NaCl-type barium sulphide was studied in PBE0, where its calculated E$_{gap}$ equals 3.86 eV. Experimentally, it has a band gap of 3.78 eV (rock salt, indirect).

Within DFT-PBE, Pb$_{3}$Ti$_{2}$SnO$_{9}$ [Pm, No. 6] (uniaxially strained by +1.6% along [010]) is found to have a calculated E$_{gap}$ of 2.04 eV.

Al$_{2}$PSb [R3m, No. 160] ((0001) plane strained biaxially by +0.8%) was studied in DFT-PBE, where its calculated E$_{gap}$ equals 0.39 eV.

InGaAlP$_{3}$ [P3m1, No. 156] (uniaxially strained by -0.75% along [1$\bar{1}$00]) was studied in GW (G₀W₀@PBE), where its calculated E$_{gap}$ equals 1.63 eV.

Sn$_{2}$Si$_{3}$Ge$_{4}$C [P3m1, No. 156] was studied in DFT-r2SCAN, where its calculated E$_{gap}$ equals 0.00 eV.

NbAg [P4/mmm, No. 123] (lattice fixed to that of NbRu) was studied in DFT-PBEsol, where its calculated E$_{gap}$ equals 0.00 eV.

calcium tin oxide [R3m, No. 160] was studied in GW (G₀W₀@PBE), where its calculated E$_{gap}$ equals 3.57 eV. Measurements on CaSnO3 (orthorhombic perovskite) find a band gap of 4.4 eV.

Within HSEsol, In$_{2}$PAs [R3m, No. 160] is found to have a calculated E$_{gap}$ of 0.46 eV.

Within revPBE, Ta2CS [Amm2] (+1.6% biaxial strain in the (001) plane) is found to have a calculated E$_{gap}$ of 0.00 eV.

Within HSE03, MgZnBi4O12 [Pm] (-0.8% biaxial strain in the (001) plane) is found to have a calculated E$_{gap}$ of 0.77 eV.

cubic strontium hafnium oxide [Pm$\bar{3}$m, No. 221] was studied in TASK, where its calculated E$_{gap}$ equals 5.19 eV. Measurements on it find a band gap of 6.1 eV (cubic perovskite).

Within HSEsol, half-Heusler TiNiSi (uniaxially strained by +0.8% along [111]) is found to have a calculated E$_{gap}$ of 0.97 eV.

Within DFT-PBEsol, K2SeBr6 [Fm-3m] (+0.75% biaxial strain in the (001) plane) is found to have a calculated E$_{gap}$ of 1.48 eV.

Au$_{2}$PbP$_{2}$ [Cmcm, No. 63] (+1.5% biaxial strain parallel to (001), zero out-of-plane strain) was studied in vdW-DF-cx, where its calculated E$_{gap}$ equals 0.00 eV.

Zn$_{2}$NiO$_{3}$ [P$\bar{3}$m1, No. 164] was studied in r2SCAN+rVV10, where its calculated E$_{gap}$ equals 1.62 eV.

Within HSE06@PBE, rhombohedral bismuth triselenide [R$\bar{3}$m, No. 166] is found to have a calculated E$_{gap}$ of 0.52 eV. Experiment gives Bi2Se3 (R-3m) a band gap of 0.3 eV (quintuple-layer structure, ARPES).

Within DFT-HSE06, an ultrathin sheet of SnBiSbSe$_{4}$ is found to have a calculated E$_{gap}$ of 0.83 eV.

GaAlN$_{2}$ [P3m1, No. 156] was studied in PBE0@PBE, where its calculated E$_{gap}$ equals 4.88 eV.

Within HSEsol, Cu$_{2}$BrI [Pmc2$_{1}$, No. 26] (lattice fixed to that of Cu$_{2}$ClI) is found to have a calculated E$_{gap}$ of 2.33 eV.

La$_{2}$YScO$_{6}$ [Amm2, No. 38] (at 10 GPa) was studied in DFT-PBEsol, where its calculated E$_{gap}$ equals 3.39 eV.

Within rev-vdW-DF2, HfSn3S8 [P-3m1] (on the lattice of HfSn3Se8) is found to have a calculated E$_{gap}$ of 0.16 eV.

NbMo$_{3}$C$_{2}$N$_{2}$ [Pm, No. 6] ((010) plane strained biaxially by -1.6%) was studied in DFT (LDA), where its calculated E$_{gap}$ equals 0.00 eV.

Within HSE06@PBE, chalcopyrite MgSiN2 [I-42d] (+1% uniaxial strain along [001], other dimensions held) is found to have a calculated E$_{gap}$ of 4.76 eV. Measurements on unstrained MgSiN2 (Pna21) find a band gap of 5.6 eV (X-ray emission and absorption).

An ultrathin sheet of molybdenum(IV) sulfide (uniaxial Δa/a$_{0}$ = +1%, with a the shortest lattice vector) was studied in PBE0@PBE, where its calculated E$_{gap}$ equals 2.78 eV.

ZrTiNb$_{4}$N$_{6}$ [C2, No. 5] was studied in rev-vdW-DF2, where its calculated E$_{gap}$ equals 0.00 eV.

Within WC, LaAlSi [I4$_{1}$md, No. 109] (+2% biaxial strain parallel to (001), zero out-of-plane strain) is found to have a calculated E$_{gap}$ of 0.00 eV.

Ta2O5 [Pmmn] (-0.75% uniaxial strain along [010]) was studied in HSE06@PBE, where its calculated E$_{gap}$ equals 4.18 eV. In experiments on unstrained Ta2O5 (phase not stated), the band gap is 4.2 eV (300 K).

CdPtF$_{6}$ [R$\bar{3}$, No. 148] was studied in HSEsol, where its calculated E$_{gap}$ equals 4.13 eV.

monoclinic InSe [C2/m] (at 1.5 GPa) was studied in PBE+D3(BJ) (remark: doubtful: the gap is so narrow that the bands may be crossed or inverted), where its calculated E$_{gap}$ equals 0.14 eV. In the lab, InSe (R3m) at ambient pressure shows a band gap of 1.26 eV (300 K, Photoluminescence).

Within SCAN, In$_{2}$Ga$_{2}$P$_{3}$As [Pmm2, No. 25] is found to have a calculated E$_{gap}$ of 0.89 eV.

CaZn$_{2}$As$_{2}$ [P$\bar{3}$m1, No. 164] was studied in DFT-PBE, where its calculated E$_{gap}$ equals 0.37 eV.

Cu$_{3}$Au$_{2}$Ag$_{3}$Sn$_{4}$ [P2/m, No. 10] was studied in DFT-PBEsol, where its calculated E$_{gap}$ equals 0.00 eV.